Computed values

According to r2SCAN, Al2AsB2In4Sb7 (Amm2, #38) has a ρ_calc of 5.385 g/cc, an average distance from each atom to its closest neighbor of 2.484 Å, an a-axis length of 8.563 Å, a b of 8.498 Å, a lattice parameter c of 12.39 Å and an average distance from Sb to the nearest atom of 2.408 Å.

At the PBEsol level, As2Sb2Ta5 (C2/m, #12) shows a ρ_calc of 12.60 g/cc, an average distance from each atom to its closest neighbor of 2.674 Å, an a-axis length of 14.04 Å, a b of 3.429 Å, a lattice parameter c of 9.684 Å and a ∠(a, c) of the conventional cell of 132.8 °.

According to LDA, CN3Nb2Ti2 (I4/mmm, #139) has a ρ_calc of 7.019 g/cc, an average distance from each atom to its closest neighbor of 2.130 Å, an a-axis length of 4.304 Å, a lattice parameter c of 8.569 Å, an average bond length from N to its 6 closest atoms of 2.153 Å and an average bond length from C to its 6 closest atoms of 2.137 Å.

According to PBEsol, GeIn2Sc2Se8Sn (C222, #21) has a ρ_calc of 5.574 g/cc, an average distance from each atom to its closest neighbor of 2.716 Å, an a-axis length of 7.848 Å, a b of 11.06 Å, a lattice parameter c of 7.842 Å and an average bond length from Ge to its 6 closest atoms of 2.716 Å.

At the PBE level, Li3PS2Se2 (Fmm2, #42) shows a ρ_calc of 2.618 g/cc, an average distance from each atom to its closest neighbor of 2.271 Å, an a-axis length of 8.166 Å, a b of 8.205 Å, a lattice parameter c of 10.37 Å and an average distance from S to the nearest atom of 2.075 Å.

According to r2SCAN, Cd2MgSTe2 (Imm2, #44) has a ρ_calc of 4.826 g/cc, an average distance from each atom to its closest neighbor of 2.625 Å, an average bond length from S to its 4 closest atoms of 2.539 Å and an average bond length from Te to its 4 closest atoms of 2.815 Å.

According to r2SCAN+D3(BJ), Hf2S2Se4Sn (Cm, #8) has a ρ_calc of 6.379 g/cc, an average distance from each atom to its closest neighbor of 2.595 Å, an a-axis length of 13.98 Å, a b of 3.719 Å, a lattice parameter c of 8.893 Å and a ∠(a, c) of the conventional cell of 105.5 °.

At the PBE level, magnesium metastannate (MgSnO3) (C2/m, #12) shows a ρ_calc of 5.160 g/cc, an average distance from each atom to its closest neighbor of 2.023 Å, an a-axis length of 11.57 Å, a b of 3.220 Å, a lattice parameter c of 6.922 Å and a ∠(a, c) of the conventional cell of 107.6 °.

According to PBE, cesium tin iodide (CsSnI3) (Pnma, #62) has a ρ_calc of 4.440 g/cc, an average distance from each atom to its closest neighbor of 3.313 Å, an a-axis length of 10.88 Å, a b of 4.819 Å, a lattice parameter c of 18.05 Å and an average bond length from Sn to its 6 closest atoms of 3.244 Å. Experimentally, it has a = 10.35, b = 4.763, c = 17.684 Å (300 K, diffraction, on the paper's own axes).

At the PBEsol level, Ag3Co4Pd (R-3m, #166) shows a ρ_calc of 10.27 g/cc, an average distance from each atom to its closest neighbor of 2.665 Å, an a-axis length of 5.330 Å, a lattice parameter c of 13.12 Å, an average bond length from Ag to its 12 closest atoms of 2.670 Å and an average bond length from Pd to its 12 closest atoms of 2.670 Å.

At the r2SCAN level, SnSi3Ge4 (P-43m) shows a ρ_calc of 4.455 g/cc, an average distance from each atom to its closest neighbor of 2.446 Å, an a-axis length of 5.687 Å, an average bond length from Si to its 4 closest atoms of 2.428 Å and an average bond length from Sn to its 4 closest atoms of 2.575 Å.

At the PBEsol level, HfN4O4W2Zr (P1, #1) shows a ρ_calc of 9.686 g/cc, an average distance from each atom to its closest neighbor of 1.979 Å, an a-axis length of 5.016 Å, a b of 5.045 Å, a lattice parameter c of 5.199 Å and an average bond length from Hf to its 7 closest atoms of 2.154 Å.

At the PBEsol level, ordered Sc0.5Al0.5N (P4/mmm, #123) shows a ρ_calc of 4.180 g/cc, an average distance from each atom to its closest neighbor of 2.146 Å, an average bond length from Sc to its 6 closest atoms of 2.149 Å and an average bond length from Al to its 6 closest atoms of 2.149 Å.

According to PBE, Ga4P3N (P3m1) has a ρ_calc of 4.319 g/cc, an average distance from each atom to its closest neighbor of 2.226 Å, an a-axis length of 3.737 Å, a lattice parameter c of 12.27 Å, an average bond length from N to its 4 closest atoms of 2.159 Å and an average bond length from P to its 4 closest atoms of 2.341 Å.

According to r2SCAN, LaNbO8ScTa (I-4, #82) has a ρ_calc of 6.480 g/cc, an average distance from each atom to its closest neighbor of 1.958 Å, an a-axis length of 5.223 Å, a lattice parameter c of 11.00 Å, an average bond length from Ta to its 4 closest atoms of 1.885 Å and an average bond length from Nb to its 4 closest atoms of 1.874 Å.

According to PBE+D3(BJ), Al2B2N3P (Imm2, #44) has a ρ_calc of 2.662 g/cc, an average distance from each atom to its closest neighbor of 1.671 Å, an a-axis length of 2.823 Å, a b of 29.44 Å, a lattice parameter c of 4.460 Å and an average distance from N to the nearest atom of 1.600 Å.

At the r2SCAN level, ClFLi2 (P4/mmm, #123) shows a ρ_calc of 2.206 g/cc, an average distance from each atom to its closest neighbor of 2.300 Å, an average bond length from F to its 6 closest atoms of 2.343 Å and an average bond length from Cl to its 6 closest atoms of 2.343 Å.

At the PBE level, Mg3N8Si4Zn (P1, #1) shows a ρ_calc of 3.492 g/cc, an average distance from each atom to its closest neighbor of 1.835 Å, an a-axis length of 5.043 Å, a b of 5.303 Å, a lattice parameter c of 6.449 Å and an average bond length from Mg to its 4 closest atoms of 2.102 Å.

According to PBEsol, Ag3AsCa3Sb2 (P-62m, #189) has a ρ_calc of 6.145 g/cc, an average distance from each atom to its closest neighbor of 2.869 Å, an a-axis length of 7.320 Å, a lattice parameter c of 4.438 Å and an average bond length from Sb to its 9 closest atoms of 3.047 Å.

According to PBEsol, CuAu-type NiPt has a ρ_calc of 16.43 g/cc, an average distance from each atom to its closest neighbor of 2.604 Å, an average bond length from Ni to its 12 closest atoms of 2.629 Å and an average bond length from Pt to its 12 closest atoms of 2.629 Å.

At the PBE level, MoSi8TiW2 (P-1, #2) shows a ρ_calc of 7.400 g/cc, an average distance from each atom to its closest neighbor of 2.623 Å, an a-axis length of 4.575 Å, a b of 6.456 Å, a lattice parameter c of 6.472 Å and an average bond length from Mo to its 10 closest atoms of 2.637 Å.

At the PBE level, AlGa3In2N6 (Cm, #8) shows a ρ_calc of 5.889 g/cc, an average distance from each atom to its closest neighbor of 1.968 Å, an a-axis length of 5.753 Å, a b of 9.969 Å, a lattice parameter c of 5.407 Å and a ∠(a, c) of the conventional cell of 90.07 °.

According to PBE, AlGa2InO6 (R3, #146) has a ρ_calc of 5.978 g/cc, an average distance from each atom to its closest neighbor of 1.955 Å, an a-axis length of 5.127 Å, a lattice parameter c of 13.81 Å, an average bond length from Al to its 6 closest atoms of 1.948 Å and an average bond length from Ga to its 6 closest atoms of 2.047 Å.

At the rev-vdW-DF2 level, Mn2P2As3Br3 (P31m) shows a ρ_calc of 4.692 g/cc, an average distance from each atom to its closest neighbor of 2.504 Å, an a-axis length of 6.830 Å, a lattice parameter c of 5.574 Å and an average bond length from Br to its 2 closest atoms of 2.601 Å.